tetragonal MnCuZn6 in P4/mmm, no. 123 | r2SCAN (remark: without LO-TO splitting) | highest zone-center phonon: 224 cm-1
Y2RuAgC in P4/mmm | HSE06 (remark: without LO-TO splitting) | highest zone-center phonon: 713 cm-1
Ti2SSeTe2 in P3m1, -3.6% biaxial strain in the (0001) plane | rVV10 (remark: without LO-TO splitting) | highest zone-center phonon: 356 cm-1
rhombohedral Ag2InSnSb2 in R3m, no. 160, -2.25% uniaxial strain along [0001] | PBEsol (remark: without LO-TO splitting) | highest zone-center phonon: 142 cm-1
Sb2S2Se in R-3m | r2SCAN+D3(BJ) (remark: without LO-TO splitting) | highest zone-center phonon: 281 cm-1
tetragonal MnCoZn4 in P4/mmm, no. 123, -1% uniaxial strain along [100] | r2SCAN (remark: doubtful; without LO-TO splitting) | highest zone-center phonon: 231 cm-1
hexagonal RbCuSe in P-6m2, no. 187 | SevenNet-l3i5 (machine-learned potential) (remark: without LO-TO splitting) | highest zone-center phonon: 164 cm-1
orthorhombic Mn3Ni2 in Immm, no. 71 | PET-OMat-S (machine-learned potential) (remark: without LO-TO splitting) | highest zone-center phonon: 305 cm-1
TiTa2Nb3 in P4/mmm, -1.5% uniaxial strain along [110] | r2SCAN (remark: without LO-TO splitting) | highest zone-center phonon: 211 cm-1
orthorhombic Al4GeSiO10 in Amm2, no. 38 | SevenNet-0+D3(BJ) (machine-learned potential) (remark: without LO-TO splitting) | highest zone-center phonon: 930 cm-1
Sc2ZrPt3 in Immm | HSE06 (remark: without LO-TO splitting) | highest zone-center phonon: 229 cm-1
KHBr2 in R-3m | r2SCAN (remark: without LO-TO splitting) | highest zone-center phonon: 836 cm-1
Al4PSb3 in I-42m | vdW-DF2 (remark: without LO-TO splitting) | highest zone-center phonon: 348 cm-1
1T-PdSe2, at 15 GPa | rev-vdW-DF2 (remark: without LO-TO splitting) | highest zone-center phonon: 252 cm-1 [experimental value: PdSe2 (orthorhombic puckered pentagonal layered, Pbca) at ambient pressure: highest zone-centre phonon = 271.5 cm⁻¹ (300 K, Raman)]
trigonal ordered GaAs0.5Sb0.5 in P3m1, no. 156, at 8 GPa | PBEsol (remark: without LO-TO splitting) | highest zone-center phonon: 288 cm-1
monoclinic GaNbO4 in C2/m, no. 12 | r2SCAN (remark: without LO-TO splitting) | highest zone-center phonon: 926 cm-1
B2 RuAl in Pm-3m, +1.5% shear strain between [001] and [110] | HSE06 (remark: without LO-TO splitting) | highest zone-center phonon: 328 cm-1
Be2Cd2ZnTe5 in R3m | PBEsol (remark: without LO-TO splitting) | highest zone-center phonon: 475 cm-1
trigonal LaIrCoO6 in P312, no. 149 | PBEsol (remark: without LO-TO splitting) | highest zone-center phonon: 689 cm-1
monoclinic Nb5Ta in C2/m, no. 12 | HSE06 (remark: without LO-TO splitting) | highest zone-center phonon: 189 cm-1
trigonal ordered CrS1.5Se0.5 in P3m1, no. 156, at 8 GPa | rVV10 (remark: without LO-TO splitting) | highest zone-center phonon: 496 cm-1
V6Pd2CuAu in Amm2, -3% uniaxial strain along [001], other dimensions held | PBEsol (remark: without LO-TO splitting) | highest zone-center phonon: 330 cm-1
monoclinic Cs3RbAu2P2 in Pm, no. 6, +3% biaxial strain in the (001) plane, other dimensions held | PBEsol (remark: without LO-TO splitting) | highest zone-center phonon: 290 cm-1
monoclinic Cs5K3S2Se2 in Cm, no. 8, -2.4% uniaxial strain along [100] | r2SCAN (remark: without LO-TO splitting) | highest zone-center phonon: 174 cm-1